DFT results

1. Tl2Cu3Br8 [C2/m]: r2SCAN+U+rVV10 interband ε2 (3 eV) 1.1, interband ε2 (5 eV) 2.9
2. C₂InKO₆ [R3̄]: r²SCAN calculated least direct gap 4.79 eV
3. Al₁₂Ca₂Cu₇ [P3̄]: r²SCAN field gradient Vzz (Ca) -1.48 ×10²¹ V/m², field gradient's asymmetry (Ca) 0.00, quadrupole coupling size (Ca) 1.46 MHz, highest NQR line (Ca) 0.314 MHz
4. Ba2MgCu3As4 [P-4m2]: r²SCAN electrons per atom (filled shells, As 4p) 4.4, band centre from the Fermi level (filled shells, As 4p) -2.90 eV
5. CrO₆PaPt [P3̄1c]: r²SCAN electron mass (in the ab plane) 2.6 m_e, electron mass (along c) 1.7 m_e
6. Br₆LiRb₂Ru [C2/m]: r2SCAN+rVV10 energy above hull 1 meV/atom, cohesive energy 3.22 eV/atom, density 4.37 g/cm³
7. InMg₂Sn₂ [P4/mbm]: r²SCAN mean Bader charge (Mg) 1.50 e, mean Bader charge (In) 0.08 e, mean Bader charge (Sn) -1.54 e
8. As₂Te [P3̄m1]: r2SCAN+rVV10 states at the Fermi level 0.055 per eV per atom
9. BaZn2As2 [P-3m1]: r2SCAN+SOC valence split off energy 0.29 eV, valence spin splitting 0.00 meV, valence spin splitting coefficient α 0.00 eV Å, conduction spin splitting 0.00 meV, conduction spin splitting coefficient α 0.00 eV Å
10. Cs₂F₆NaNb [Fm3̄m]: r²SCAN electrons per atom (filled shells, Cs 5p) 5.9, band centre from the valence band top (filled shells, Cs 5p) -9.53 eV, electrons per atom (filled shells, Nb 4d) 3.0, band centre from the valence band top (filled shells, Nb 4d) -3.16 eV, electrons per atom (filled shells, F 2p) 5.7, band centre from the valence band top (filled shells, F 2p) -6.40 eV
11. Ga₄Ge₃PtSr₂ [P4̄m2]: r²SCAN states at the Fermi level per eV per atom of its element (Sr 4d) 0.24, states at the Fermi level per eV per atom of its element (Pt 5d) 0.21, states at the Fermi level per eV per atom of its element (Ga 4s) 0.075, states at the Fermi level per eV per atom of its element (Ga 4p) 0.21, states at the Fermi level per eV per atom of its element (Ge 4s) 0.058, states at the Fermi level per eV per atom of its element (Ge 4p) 0.13
12. CsCdCmSe₃ [Cmcm]: r2SCAN+rVV10 electron effective mass 2.10 m_e
13. C₂CuN₂S₂ [P1̄]: r2SCAN+rVV10 mean Bader charge (Cu) 1.01 e, mean Bader charge (C) 0.59 e, mean Bader charge (N) -1.39 e, mean Bader charge (S) 0.30 e
14. N₄Na₂NpPa [P2/m]: r²SCAN electron mass (along b) 5.3 m_e, electron mass (at 9° from [10−1]) 12 m_e, electron mass (at 8° from [101]) 23 m_e
15. CoHPO4·H2O [R-3]: r2SCAN+U mean Bader charge (Co) 1.49 e, mean Bader charge (H) 0.65 e, mean Bader charge (P) 3.87 e, mean Bader charge (O) -1.46 e
16. C₂NbSc₂ [R3̄m]: r²SCAN electrons outside the atoms per formula unit 0.13
17. Cl₆I₂Rb₃U [C2/m]: r2SCAN+U mean Bader basin volume (Rb) 31.2 Å³, mean Bader basin volume (U) 17.5 Å³, mean Bader basin volume (I) 63.8 Å³, mean Bader basin volume (Cl) 34.5 Å³
18. Al₃CoV₁₂ [Pmmm]: r²SCAN volume 13.3 Å³/atom
19. C₁₅H₁₈O₄S [P1̄]: r2SCAN+rVV10 volume 8.7 Å³/atom
20. linarite (CuH₂O₆PbS): r2SCAN+rVV10 volume 11.1 Å³/atom [measured: volume = 11.35 Å³/atom (diffraction)]
21. Ga₂Nb₂Sc [P4/mbm]: r²SCAN quadrupole coupling size (Nb) 52.6 MHz, highest NQR line (Nb) 8.37 MHz, field gradient Vzz (Ga) -1.74 ×10²¹ V/m², field gradient's asymmetry (Ga) 0.09, quadrupole coupling size (Ga) 7.21 MHz, highest NQR line (Ga) 3.61 MHz
22. Cu₃Ga₂La₂ [C2/m]: r²SCAN interband ε2 (3 eV) 8.6, interband ε2 (5 eV) 7.8
23. Au₂InSm [Fm3̄m]: r²SCAN plasma frequency 6.12 eV, rms Fermi velocity 9.19 ×10⁵ m/s, resistivity times mean free path 12.6 ×10⁻¹⁶ Ω m²
24. AlMg₃Sr₂ [R3̄m]: r²SCAN calculated band gap 0.00 eV
25. InRh₂Y [P4/mmm]: r²SCAN absorption of a small sphere in water (400 to 700 nm) 18 μm²/μm³, absorption of a small sphere in water (700 to 1350 nm) 4.0 μm²/μm³
26. Sc2ZrN3 [P-3m1]: r²SCAN nearest neighbours (Sc–N) 2.25 Å, nearest neighbours (Zr–N) 2.27 Å
27. CrCuO₁₂V₄ [C2]: r2SCAN+U nearest neighbours (V–O) 1.64 Å, nearest neighbours (Cr–O) 1.95 Å, nearest neighbours (Cu–O) 1.98 Å
28. CaCl₆CsMn [C2]: r2SCAN+U+rVV10 effective density of valence states at 300 K 6.4e+20 per cm³, distance to the next valence band of its spin 0.54 eV, distance to the valence top of the other spin 0.61 eV
29. Mg6Rh2Cu [P-3m1]: r²SCAN unscreened plasma energy of free electrons 5.45 eV, least unscreened plasma energy over polarisations 5.11 eV, lowest plasmon 12.84 eV, plasmonic quality −ε1/ε2 at 633 nm 0.31, sunlight absorbed by an opaque piece 33 %, daylight through a 10 nm film 32 %
30. RuTa₃ [Immm]: r²SCAN interband ε2 (3 eV) 18, interband ε2 (5 eV) 15
31. BeBr₄KRb [P2₁/m]: HSE calculated least direct gap 5.80 eV, calculated band gap with spin-orbit coupling 5.73 eV
32. KAuI6 [P-1]: r2SCAN+rVV10 shifted to the HSE06 gap refractive index at 589 nm (at 16° from c) 2.91, refractive index at 589 nm (at 44° from a) 3.74, refractive index at 589 nm (at 39° from b) 3.75